Simulation summary

Crystal  Symmetry  System  Theory  Remark  Result  observed
MoO3-II  P21/m  Cd substituting for Mo, 1 in 8  DFT-r2SCAN  -  net spin moment of the cell 4 μB; largest spin moment on one atom 1.590 μB  -
Mn2FeCoN4  I-4  magnesium-on-manganese substitution (site 1 of 2), 1 in every 8 substituted  PBEsol+DMFT  -  largest lasting moment of a d shell in the paramagnet 1.130 μB; largest instantaneous moment of a d shell 2.254 μB  -
(10-10) Mg3PdGa2Al3 surface  P-62m  slab thickness = 5.9 Å  PET-OMat-S (machine-learned potential)  -  surface energy 0.83 J/m²  -
CaZn2Al2  Cmme  thallium-on-aluminum substitution (5-fold site), 1 in every 12 substituted  HISS  -  density of states within about 0.4 eV of the Fermi level 0.293 states/eV per atom  -
(001) Mg2GaAl2 surface  P2/m  slab thickness = 20.7 Å  DFT (LDA)  doubtful: it includes the strain energy of another functional's geometry  surface energy 1.06 J/m²  -
(10-10) ZnRhF6 surface  R-3  slab thickness = 4.3 Å  DFT-r2SCAN  -  electron affinity 8.80 eV  -
Pt5Ag7  Pm  neutral Pt-on-Ag antisite (site 3 of 7), 36-atom cell, Pt-rich  MACE-MPA-0 (machine-learned potential)  -  formation energy 0.14 eV  -
(11-20) CaScB4 surface  P6/mmm  slab thickness = 7.9 Å  DFT (LDA)  doubtful: it includes the strain energy of another functional's geometry  surface energy 2.39 J/m²  -
W8Cr  I4/mmm  -  HISS  -  density of states within about 0.4 eV of the Fermi level 0.292 states/eV per atom  -
perovskite LaYO3  -  arsenic-on-oxygen substitution (4-fold site), 1 in every 24 substituted  r2SCAN+D3(BJ)-ATM  -  substitution energy 7.59 eV  -
AgAl3  P4/nmm  (100) surface, 10.1 Å film  DFT-r2SCAN  -  surface energy 1.00 J/m²  -
monoclinic LaTaO4  -  -  DFT-HSE06  -  computed smallest direct gap 5.068 eV  -
YCu2Sb2S2O4  I4/mmm  -  r2SCAN+SOC  -  density of states within about 0.4 eV of the Fermi level 0.286 states/eV per atom  -
KMgCl3  P4/mbm  neutral Cl vacancy (4-fold site), 40-atom cell  DFT-r2SCAN  -  net spin moment of the cell 1 μB; largest spin moment on one atom 0.064 μB  -
CrIr2Rh  I4/mmm  -  DFT-r2SCAN  -  density of states within about 0.4 eV of the Fermi level 0.966 states/eV per atom; spin polarisation near the Fermi level 9.37 %; largest spin moment on one atom 2.177 μB  -
HfNb3V2N6  P3m1  -  PBEsol+DMFT  -  largest lasting moment of a d shell in the paramagnet 0.167 μB; largest instantaneous moment of a d shell 1.717 μB  -
(101) MnFe2Co3 surface  P4/mmm  slab thickness = 10.7 Å  DFT-r2SCAN  -  work function 3.98 eV  -
Ruddlesden–Popper Sr3Ti2O7  -  indium-on-titanium substitution, 1 in every 8 substituted  DFT-HSE06  -  computed widest gap near the Fermi level 3.016 eV; net spin moment of the cell 1 μB; largest spin moment on one atom 0.330 μB  undoped Sr3Ti2O7 (I4/mmm): band gap 3.14 eV (powder, UV-visible diffuse reflectance)
Pt9Pd2Sb  P4/mmm  neutral Pd vacancy, 24-atom cell  DFT-r2SCAN  -  mean outward shift of the defect site's first shell of neighbours -0.051 Å; largest shift of a host atom 0.082 Å  -
(110) NbRhCoGa surface  F-43m  slab thickness = 4.3 Å  DFT-r2SCAN  -  net magnetic moment 0.01 μB per atom  -
spinel Ni2GeO4  -  selenium-on-nickel substitution, 1 in every 8 substituted  GW (G0W0@HSE06)  -  computed widest gap near the Fermi level 2.977 eV; computed gap between filled and empty levels 2.977 eV  -
Cs2ZnCl4F  P4/mmm  -  DFT-r2SCAN  -  density 3.272 g/cm³; mean distance to the nearest neighbour 2.595 Å; lattice constant a 7.614 Å; lattice constant c 4.307 Å; mean distance from F to its nearest neighbour 2.153 Å; mean distance from Cl to its nearest neighbour 2.382 Å  -
Hf4Ta11NbC12  R3m  -  DFT-PBEsol  -  density of states within about 0.4 eV of the Fermi level 0.420 states/eV per atom  -
ZrTe3  P2_1/m  two-dimensional (2D) nanosheet, 3 layers thick  HISS  doubtful  work function 5.02 eV  -
KGdTe4  P4/nbm  -  DFT-r2SCAN  -  volume 34.8 Å³ per atom  volume 33.85 Å³/atom (diffraction)
Y3Au2Ga  P4/mmm  neutral gallium on the gold site, 24-atom cell, μ_i = μ_i(pure element)  DFT-r2SCAN  -  formation energy 0.59 eV  -
(100) Ba2PdPH surface  P2_1/m  slab thickness = 13.0 Å  DFT-HSE06  -  ionization potential 1.83 eV  -
Mg3CdZn2Te6  Cm  lithium-on-zinc substitution (site 1 of 2), doped with 25% lithium  DFT-HSE06  -  computed widest gap near the Fermi level 2.450 eV; computed gap between filled and empty levels 0.000 eV  -
K2Cu2GeS4  P2/c  Si substituting for Ge, 1 in 4  revTPSS  -  computed widest gap near the Fermi level 1.596 eV; computed gap between filled and empty levels 1.596 eV  undoped K2Cu2GeS4 (monoclinic): band gap 2.3 eV (single crystal)
(101) Cs3Au2Br surface  P4/mmm  slab thickness = 8.0 Å  DFT-r2SCAN  -  surface energy 0.33 J/m²  -
(110) InBN2 surface  I-42d  slab thickness = 9.5 Å  DFT (LDA)  -  ionization potential 5.34 eV  -
α-MoB2  -  -  AM05  -  density of states within about 0.4 eV of the Fermi level 0.485 states/eV per atom  -